First-principles data

With PET-OMat-S (machine-learned potential), we obtain for a titanium-on-hafnium substitution in HfO2 (space group P42/nmc) (1-in-8 replacement) a substitutional energy of 1.76 eV. With PBEsol, we obtain for a neutral vacant tin site in ordered Sn0.5Ge0.5O2 (space group Cmmm) (24 atoms per supercell, pure elements as reference) an E_f of 11.26 eV. With r²SCAN+rVV10, we obtain for an iodine-on-tellurium substitution in a sheet of HfSiTe (at an equibiaxial in-plane strain of +0.5%, 1 of every 8 replaced) (remark: doubtful) a vacuum work function of 4.71 eV. Calculations on a neutral vacant zinc site (site 4 of 6) in Zn3SeTe2 (space group P3m1) (36 atoms per supercell, pure elements as reference) with LDA (remark: doubtful: it includes the strain energy of another functional's geometry) yield an E_f of 2.19 eV. With PBE, we obtain for Pb2ZrTiO6 (space group Pmm2) a mean atomic volume of 14.3 Å3/atom. With PBE, we obtain for a neutral vacant tin site (site 2 of 2) in ordered Cd0.5Zn0.5SnO3 (space group R3) (40-site supercell) a mean outward NN displacement Δr around the defect of 0.298 Å and a largest displacement of a host atom of 0.474 Å. Calculations on the (111) Al2Ti surface (space group Fm-3m) (17.8 Å thick film) with vdW-DF-cx yield a vacuum work function of 4.24 eV. With r2SCAN, we obtain for the (10-10) Mg3Zn2CdO6 surface (space group P31m) (10.0 Å thick film) an ionization potential of 6.06 eV. Calculations on the (010) CoNiGeSi surface (space group Pmc21) (17.2 Å thick film) with LDA yield a nearest-neighbor distance averaged over all atoms of 2.248 Å, a vertical distance between the film's topmost and bottommost nuclei of 16.05 Å and a shortest nearest-neighbor distance of 2.176 Å. Calculations on the (100) surface of ErTaO4 (space group I-4m2) (8.0 Å film) with PBEsol yield a specific surface energy of 0.51 J/m^2. With HSE06@PBE, we obtain for the (10-10) 4H-ZnSe surface (10.3 Å thick film) a CBM depth below vacuum of 3.83 eV. In the lab, ZnSe (F-43m) shows an electron affinity of 4.09 eV (approximate value). Calculations on ordered Zr0.5Ti0.5Si (space group Pmc21) with SevenNet-l3i5 (machine-learned potential) yield a K0 of 143 GPa. Calculations on Sr2PdO3 (space group Immm) with MACE-MPA-0 (machine-learned potential) yield an enthalpy of formation of -2.18 eV per atom. Calculations on A15 Nb3Pb (space group Pm-3n) with PBE yield a unit-cell edge length a of 5.367 Å. Measurements on it find a = 5.333 Å (diffraction). Calculations on KAgBr2 (space group P-3m1) with PBE+D3 yield an ε∞ (isotropic average) of 3.665, a static refractive index n(0) averaged over directions of 1.914 and a linear birefringence (e-ray index minus o-ray index) of -0.082. With PBEsol, we obtain for an arsenic-on-silicon substitution (next to 3 Cr, 5 Ge and 2 W) in WCrGe2Si2 (space group Amm2) (1-in-12 replacement) a mean density of states in a window of roughly ±0.4 eV centred on EF of 0.276 states/eV per atom. With PBE, we obtain for the (110) NaS2 surface (space group I-42d) (10.3 Å thick film) a specific surface energy of 0.23 J/m^2. With PBEsol, we obtain for the (110) IrCu surface (space group P4/mmm) (15.0 Å thick film) a mean density of states in a window of roughly ±0.2 eV centred on EF of 1.607 states/eV per atom. Calculations on Al3P2As (space group Imm2) with SevenNet-0 (machine-learned potential) yield a min. optical phonon freq. at Γ (imag. as negative) of 115.7 cm^-1. With SCAN, we obtain for a free-standing 2D crystal of ordered MoS1.5Se0.5 (space group Pm) (number of layers: 4) (remark: doubtful) an ionization potential of 5.96 eV. With revPBE, we obtain for the (11-20) ordered Ga0.5Al0.5P0.5Sb0.5 surface (space group R3m) (6.2 Å thick film) an ionization potential of 4.93 eV. With PBE, we obtain for Cs5Ca2As3 (space group I4/mmm) an enthalpy of formation of -0.53 eV per atom. Calculations on the (11-20) SrAgAs surface (space group P63/mmc) (4.4 Å thick film) with PBE yield a CBM depth below vacuum of 3.13 eV. Calculations on an antimony-on-niobium substitution in ordered Ta0.5Nb0.5C (space group P-6m2) (1-in-8 replacement) with r2SCAN yield a substitutional energy of 5.73 eV. Calculations on Y3In2N5 (space group Immm) with PBE yield a mean atomic volume of 14.0 Å3/atom. Calculations on a free-standing 2D crystal of SnGeS3 (space group P21/c) (layer count 1) with r2SCAN yield a CBM depth below vacuum of 3.70 eV. Calculations on a free-standing 2D crystal of ordered AsSbSe0.5S2.5 with PBEsol yield a calculated bandgap energy of 0.30 eV. Calculations on the (10-10) Ir2AlSi2 surface (space group P-3m1) (7.1 Å thick film) with PBEsol yield a nearest-neighbor distance averaged over all atoms of 2.374 Å, a vertical distance between the film's topmost and bottommost nuclei of 5.678 Å and a shortest nearest-neighbor distance of 2.354 Å. Calculations on Al substituting for In in zinc-blende InAs (space group F-43m) (1 in 16) with PBEsol0 yield a calculated largest spacing between adjacent energy levels near the Fermi level of 1.033 eV and a calculated highest occupied to lowest unoccupied eigenvalue gap of 1.033 eV. Experimentally, undoped InAs (zincblende, F-43m) has a band gap of 0.36 eV (300 K, direct). With PW91, we obtain for a neutral vacant chlorine site in MgCl2 (space group P42/mnm) (Mg-rich chemical potentials, 24 atoms per supercell, biaxial ε∥ = -1% in (001)) (remark: doubtful: it includes the strain energy of another functional's geometry) an E_f of 1.83 eV. Calculations on the (010) ordered Cd0.75Hg0.25Te surface (space group Cm) (6.9 Å thick film) with PBEsol yield a CBM depth below vacuum of 3.78 eV. With PBEsol, we obtain for the (001) CrNb2CN2 surface (space group Immm) (9.2 Å thick film) a magnetization M of 0.41 μB per atom.